Task: estimate the SCAN result for L21 TaNi₂Al.
Answer: formation energy -0.53 eV/atom

Task: estimate the HSE06 result for rhombohedral BeZnSeTe in R3m.
Answer: computed smallest direct gap 2.422 eV

Q: What does r²SCAN give for α-quartz germanium dioxide (+1.6% axial strain along [1-100] at fixed cross-section)?
A: The energy relative to the unstrained cell is 0.669 meV/atom and the uniaxial stress, positive in tension is 0.977 GPa.

Task: estimate the r2SCAN+rVV10 result for monoclinic HfTiRuPtSb₂ in Cc (uniaxial strain ε = +1.6% along [010]).
Answer: volume 20.1 Å³/atom

Q: What does optB86b-vdW give for L12 TiPd3 in Pm-3m?
A: The volume is 14.7 Å³/atom.
In the lab, it shows a volume of 13.94 Å³/atom (diffraction).

Q: What does r²SCAN give for LaCu4Zn2 in I4/mmm?
A: The density is 8.113 g/cm³, the mean distance to the nearest neighbour is 2.536 Å, the lattice constant a is 6.487 Å, the lattice constant c is 5.095 Å and the mean distance from the Cu site to its 11 nearest neighbours is 2.747 Å.

Q: What does PBEsol+D3 give for tetragonal AgIn₂AsS₂ in I-4m2 (pressure: 1 GPa)?
A: The volume is 24.7 Å³/atom.

Q: What does GGA-PBEsol give for hexagonal NiAg₂Sn₂ in P-6m2 (in the NiCu₂Sn₂ lattice) (remark: without LO-TO splitting)?
A: The highest zone-center phonon is 310 cm-1.

Q: What does PET-OMat-S (machine-learned potential) give for Ti5Mo in Cmmm?
A: The lowest optical phonon at the zone centre (negative if imaginary) is 85.83 cm⁻¹.

Task: estimate the HSE06 result for Ti3Ta6Mo2W in Immm.
Answer: volume 17.1 Å³/atom

Q: What does GGA-PBEsol give for tetragonal cesium lead bromide in I4/mcm (+1.6% biaxial strain parallel to (110))?
A: The volume is 40.1 Å³/atom.
As measured, unstrained CsPbBr3 (Pnma) has a volume of 39.83 Å³/atom (diffraction).

Task: estimate the LDA result for trigonal B₅AlN₄As₂ in P3m1.
Answer: density of states within about 0.4 eV of the Fermi level 0.101 states/eV per atom

Q: What does r²SCAN give for orthorhombic Cd₂Zn₃S₂Se₃ in Imm2 (+1.5% biaxial strain parallel to (001))?
A: The longest distance from Se to its first shell of neighbours is 2.634 Å and the strain normal to the (001) plane is -1.925 %.

Task: estimate the LDA result for tetragonal CaRu₂As₂ in I4/mmm (remark: doubtful: it includes the strain energy of another functional's geometry).
Answer: formation energy -0.65 eV/atom

Q: What does HSE06 give for monoclinic manganese niobate in C2/m?
A: The computed band gap is 3.46 eV.

Task: estimate the LDA result for trigonal Sr₃Cu₂Mg₂P₄ in P-3m1.
Answer: formation energy -0.94 eV/atom

Task: estimate the HSE06 result for trigonal bismuth oxysulfide in P-3m1.
Answer: computed band gap 2.39 eV

Q: What does r²SCAN give for rhombohedral CuGaGe₂O₆ in R3 (in the CuGaSn₂O₆ lattice)?
A: The lowest optical phonon at the zone centre (negative if imaginary) is 86.15 cm⁻¹.

Q: What does GGA-PBEsol give for Zn2PBr in I-42d (-1.5% uniaxial strain along [001])?
A: The static dielectric constant is 12.7.

Task: estimate the HSE06+D3(BJ) result for HfSnPt2Se8 in P2/m (+2.4% uniaxial strain along [100]).
Answer: computed band gap 0.37 eV

Q: What does MACE-MPA-0 (machine-learned potential) give for Sr2Ru4Si2AsP in Amm2 (-3% uniaxial strain along [010], other dimensions held)?
A: The lowest optical phonon at the zone centre (negative if imaginary) is 96.47 cm⁻¹.

Q: What does SG4 give for hexagonal CrCo₂ in P6₃/mmc?
A: The volume is 10.3 Å³/atom.

Q: What does LDA give for cubic GaSc₂Au in Fm-3m?
A: The computed band gap is 0.00 eV.

Q: What does HSE06 give for rhombohedral Ta₂CoAl₃ in R-3m (pressure: 7.5 GPa)?
A: The density of states within about 0.2 eV of the Fermi level is 0.488 states/eV per atom.